Q: What does HSE give for the vanadium molybdenum silicide VMoSi$_2$ in Pmm2, orthorhombic?
A: The theoretical bandgap is 0.00 eV.

Task: estimate the BEEF-vdW result for TiZrCSe in P$\bar{6}$m2, hexagonal.
Answer: N(E) within ~0.2 eV of E$_F$ 0.268 states/eV per atom

Task: estimate the r²SCAN result for ZrZn$_7$ intermetallic in Fm$\bar{3}$m, cubic.
Answer: N(E) within ~0.2 eV of E$_F$ 0.524 states/eV per atom

Q: What does r²SCAN give for the strontium platinum fluoride SrPtF in R$\bar{3}$m, rhombohedral?
A: The mass density is 8.052 g/cm3, the mean nearest-neighbor separation is 2.475 angstrom, the length of lattice vector a is 4.296 angstrom, the c is 23.35 angstrom and the average Sr-site bond length (4 nearest neighbors) is 2.596 angstrom.

Task: estimate the DFT-LDA result for CsBaIrH6 in F-43m (remark: doubtful).
Answer: electron effective mass m* 1.18 mₑ

Q: What does PET-MAD-S 1.6 (machine-learned potential) give for MgPd5 in Cmmm (+1.2% biaxial strain in the (001) plane) (remark: without LO-TO splitting)?
A: The ω$_{max}$(Γ) is 262 cm^-1.

Task: estimate the HSE result for ordered CuIn$_{0.5}$Ga$_{0.5}$SeTe in C2, monoclinic ((001) in-plane biaxial strain of -3%).
Answer: theoretical bandgap 0.93 eV

Q: What does rev-vdW-DF2 give for RuNiRh intermetallic in I4mm, tetragonal?
A: The N(E) within ~0.2 eV of E$_F$ is 1.378 states/eV per atom and the mean carrier speed at the Fermi energy is 3.394 10⁵ m/s.

Task: estimate the PET-OMAD-S (machine-learned potential) result for stannite-type copper zinc silicon sulfide.
Answer: c$_{44}$ 50.53 GPa, Voigt-Reuss-Hill Poisson ratio ν$_{VRH}$ 0.322, longitudinal wave velocity of the polycrystalline aggregate 5.736 km s⁻¹, transverse elastic wave velocity in the polycrystal 2.936 km s⁻¹ and Debye temperature from elastic constants 376.9 K

Q: What does GGA-PBEsol give for HfRh$_2$Ni intermetallic in P4/mmm, tetragonal?
A: The K$_0$ is 230 GPa.

Q: What does HSE give for ordered Ba$_{0.5}$Sr$_{0.5}$Ru$_2$GeAs$_{0.5}$P$_{0.5}$ in Amm2, orthorhombic?
A: The K$_0$ is 76 GPa.

Task: estimate the PET-OMAD-S (machine-learned potential) result for Mo2RhPt in P4/mmm.
Answer: c$_{44}$ 188.6 GPa, Voigt-Reuss-Hill Poisson ratio ν$_{VRH}$ 0.258, longitudinal wave velocity of the polycrystalline aggregate 5.869 km s⁻¹, transverse elastic wave velocity in the polycrystal 3.352 km s⁻¹ and Debye temperature from elastic constants 454.5 K

Q: What does DFT-LDA give for Sn5C in P-6m2?
A: The theoretical bandgap is 0.00 eV.

Q: What does HISS give for the niobium tungsten silicide NbWSi in Pnma, orthorhombic?
A: The cell volume per atom is 15.3 Å³ per atom.

Q: What does GGA-PBEsol give for CaMg2Sb2 in P-3m1 (at 6 GPa)?
A: The length of lattice vector a is 4.494 angstrom, the c is 7.117 angstrom, the mass density is 4.431 g/cm3, the mean nearest-neighbor separation is 2.826 angstrom, the distance from magnesium to the closest atom in its first coordination shell is 2.760 angstrom and the maximum distance from Mg to its first-shell neighbors is 2.827 angstrom.
In experiments on CaMg2Sb2 (Al2CaSi2 type, P-3m1) at ambient pressure, the density is 3.95 g/cm³ (direct density measurement). In experiments on CaMg2Sb2 (P-3m1) at ambient pressure, a = 4.649, c = 7.561 Å (polycrystal, powder X-ray diffraction).

Task: estimate the B3LYP result for ordered Hf$_{0.75}$Zr$_{0.25}$O$_2$ in P2/m, monoclinic.
Answer: theoretical bandgap 5.76 eV

Task: estimate the HSE result for MgAgPdAu in Pmmm.
Answer: lowest q = 0 optical phonon frequency ν$_{opt}$ (minus sign if imaginary) 99.45 cm^-1

Q: What does HSE give for Sn$_4$GePb$_3$ in Pmm2, orthorhombic?
A: The theoretical bandgap is 0.00 eV.

Task: estimate the HISS result for the magnesium zirconium nitride MgZr$_3$N in Pmmm, orthorhombic ((100) in-plane biaxial strain of -3.6%).
Answer: N(E) within ~0.2 eV of E$_F$ 0.330 states/eV per atom, energy relative to the unstrained structure 44.12 meV/atom and average in-plane normal stress (+ tensile, − compressive) -11.07 GPa

Q: What does GGA-PBEsol give for CGe$_2$Pb$_2$Si$_3$ in C2, monoclinic?
A: The theoretical bandgap is 0.00 eV.

Task: estimate the PET-OMat-S (machine-learned potential) result for ordered Ga$_{0.6}$Al$_{0.4}$P$_{0.4}$Sb$_{0.6}$ in R3m, rhombohedral (strained +6.75% in shear between [11$\bar{2}$0] and [1$\bar{1}$00]).
Answer: lowest q = 0 optical phonon frequency ν$_{opt}$ (minus sign if imaginary) 33.11 cm^-1

Q: What does mBEEF give for potassium tellurate (K$_2$TeO$_4$) in I4/mmm, tetragonal?
A: The hole effective mass m$_h$* harmonically averaged over directions is 2.388 mₑ.

Task: estimate the GGA-PBEsol result for Zr$_2$BS in P6$_3$/mmc, hexagonal.
Answer: bulk resistivity at room temperature 32.7 μΩ-cm

Task: estimate the TASK result for ordered Mg$_{0.5}$Zn$_{0.5}$O in P$\bar{6}$m2, hexagonal (pressurized to 2 GPa).
Answer: theoretical bandgap 2.87 eV
Experimentally, Mg0.5Zn0.5O (alloy) has a band gap of 4.5 eV (film).

Task: estimate the r²SCAN result for Zn$_3$Al intermetallic in C2/m, monoclinic ((010) in-plane biaxial strain of +1%) (remark: without LO-TO splitting).
Answer: ω$_{max}$(Γ) 276 cm^-1

Q: What does SevenNet-l3i5 (machine-learned potential) give for MgHf$_2$Au$_3$ intermetallic in P4/mmm, tetragonal?
A: The enthalpy of formation is -0.53 eV/atom.

Q: What does r²SCAN+SOC give for Tl2PtBr4Cl2 in I4/mmm (remark: doubtful)?
A: The hole effective mass m$_h$* harmonically averaged over directions is 1.716 mₑ.

Q: What does PET-OMat-S (machine-learned potential) give for Mg3ZnSe4 in Amm2 (remark: without LO-TO splitting)?
A: The ω$_{max}$(Γ) is 311 cm^-1.

Q: What does PBEsol+D3 give for MgRbN$_3$O$_6$ in R3, rhombohedral?
A: The cell volume per atom is 12.2 Å³ per atom.

Q: What does DFT-LDA give for cadmium diarsenide (CdAs$_2$) in P$\bar{3}$m1, trigonal?
A: The N(E) within ~0.4 eV of E$_F$ is 0.373 states/eV per atom.

Q: What does r²SCAN0 give for CdCu$_2$GeTe$_4$ in I$\bar{4}$2m, tetragonal (pressurized to 0.5 GPa) (remark: doubtful)?
A: The theoretical minimum vertical band gap is 1.472 eV.

Q: What does optB88-vdW give for Sn$_2$CdPbTe$_2$Se$_2$ in Pmmm, orthorhombic?
A: The cell volume per atom is 29.9 Å³ per atom.